First-principles data

Crystal; Symmetry; Case; Method; Remark; Result; measured
Ca3BPO3; P63/mmc; -; SevenNet-0 (machine-learned potential); -; "Hill-averaged shear modulus GH 35.86 GPa; Young's modulus E in the Hill approximation 89.18 GPa; C11 126.0 GPa; C12 44.48 GPa; C13 27.87 GPa; C33 84.21 GPa"; -
cubic K2TaSbO6; #225; -; MACE-MPA-0 (machine-learned potential); -; "Hill-averaged shear modulus GH 111.0 GPa; Young's modulus E in the Hill approximation 267.5 GPa; C11 328.8 GPa; C12 62.55 GPa; C44 98.23 GPa; Poisson's ratio (Hill) 0.205"; -
rhombohedral ordered RuGe0.25Si0.75; #146; -; GGA-PBEsol; -; "Hill-averaged shear modulus GH 104.4 GPa; Young's modulus E in the Hill approximation 270.5 GPa; C11 378.1 GPa; C12 153.5 GPa; C13 131.5 GPa"; -
trigonal ordered WS0.75Te1.25; #156; -; rVV10; -; "Hill-averaged shear modulus GH 33.39 GPa; Young's modulus E in the Hill approximation 81.48 GPa; C11 156.1 GPa; C12 31.14 GPa; C13 14.53 GPa; C33 57.91 GPa"; -
cubic Y4PSe3; #221; same cell size and shape as Y4PS3; GGA-PBE; -; "Hill-averaged shear modulus GH 54.80 GPa; Young's modulus E in the Hill approximation 142.7 GPa; C11 293.8 GPa; C12 33.44 GPa; C44 27.95 GPa"; -
cubic Ba2HfRuO6; #225; -; MACE-MPA-0 (machine-learned potential); -; "Hill-averaged shear modulus GH 84.91 GPa; Young's modulus E in the Hill approximation 217.8 GPa; C11 290.3 GPa; C12 105.0 GPa; C44 80.11 GPa; Poisson's ratio (Hill) 0.282"; -
monoclinic Ag2Cu3NiSn2; #6; -; PET-OMat-S (machine-learned potential); -; "Hill-averaged shear modulus GH 28.47 GPa; Young's modulus E in the Hill approximation 77.71 GPa"; -
Ga2AlP3; P3m1; on the lattice of Ga2AlAs3; PET-MAD-S 1.6+D3(BJ) (machine-learned potential); -; "Hill-averaged shear modulus GH 44.20 GPa; Young's modulus E in the Hill approximation 102.8 GPa; C11 116.3 GPa; C12 21.74 GPa; C13 14.45 GPa; C33 123.7 GPa"; -
stishovite (SiO2); #136; -; GGA-PBEsol; -; "Hill-averaged shear modulus GH 209.3 GPa; Young's modulus E in the Hill approximation 506.6 GPa; C11 418.1 GPa; C12 195.9 GPa; C13 185.6 GPa"; shear modulus 228 GPa (Brillouin scattering), Young's modulus 536.2 GPa (stishovite), C11 453 GPa (stishovite (rutile structure), 298 K), C12 211 GPa (stishovite (rutile structure), 298 K), C13 203 GPa (stishovite (rutile structure), 298 K)
cubic YIn3N4; #221; -; DFT-LDA; -; "Hill-averaged shear modulus GH 110.8 GPa; Young's modulus E in the Hill approximation 276.7 GPa; C11 314.6 GPa; C12 118.0 GPa; C44 120.0 GPa"; -
tetragonal Fe4CoPtNi2; #123; -; EAM (force field); doubtful: it relaxed to a cell whose proportions differ from the given one's by over 8%; "Hill-averaged shear modulus GH 64.58 GPa; Young's modulus E in the Hill approximation 173.7 GPa; C11 317.0 GPa; C12 71.64 GPa; C13 171.4 GPa; C33 218.8 GPa"; -
orthorhombic OsSeTe; #31; -; PET-MAD-S 1.6 (machine-learned potential); -; "Hill-averaged shear modulus GH 90.09 GPa; Young's modulus E in the Hill approximation 218.4 GPa; Poisson's ratio (Hill) 0.212; longitudinal acoustic velocity (polycrystalline average) 4.859 km s⁻¹; speed of sound (shear waves, polycrystal) 2.936 km s⁻¹; Debye characteristic temperature from elastic data 350.2 K"; -